Calculated properties

1. orthorhombic Li2BaGeSe2S2 (Fmm2), in the Li2PbGeSe2S2 lattice: DFT (PBEsol) computed band gap 1.53 eV
2. orthorhombic InAlPSb (Pmm2), in the InGaPSb lattice: evGW@r2SCAN computed band gap 1.09 eV
3. A15 Nb3Sb: LDA (VWN) computed band gap 0.00 eV; vs measured: band gap = 0 eV (a metal, no gap)
4. orthorhombic Li3Cl2At (Imm2), +1.2% isotropic strain within the (001) plane: DFT (r2SCAN) computed band gap 3.94 eV
5. monoclinic CsKAgSb (P2_1/m), -1.2% isotropic strain within the (001) plane: r2SCAN+D3(BJ)+SOC computed band gap 1.20 eV
6. Ca2CdBi2 (Cmc21): HSE12s computed band gap 0.46 eV
7. GaS (R-3m), +1.5% shear strain between [11-20] and [0001]: HSE06+D3 computed band gap 2.57 eV; vs measured: GaS (3-layer polytype, R-3m): band gap = 2.55 eV (film, room-temperature photoluminescence)
8. tetragonal ZnTa2O6 (P4_2/mnm), +1.5% uniaxial deformation along [001]: TASK computed band gap 3.99 eV; vs measured: unstrained ZnTa2O6 (Pbcn): band gap = 4.36 eV
9. cubic CoPt7 (Fm-3m): DFT (PBEsol) computed band gap 0.00 eV
10. rhombohedral AlGaN2 (R3m), -1.6% isotropic strain within the (0001) plane: hybrid DFT (HSE06) computed band gap 4.01 eV
11. MgHg7SSe7 (P3m1), on the lattice of MgCd7SSe7: HSEsol+SOC (remark: doubtful: so small a gap may close between the k-points) computed band gap 0.08 eV
12. tetragonal CdHgZn2Se4 (P-42m), in the CdHgZn2S4 lattice: evGW0@r2SCAN computed band gap 1.72 eV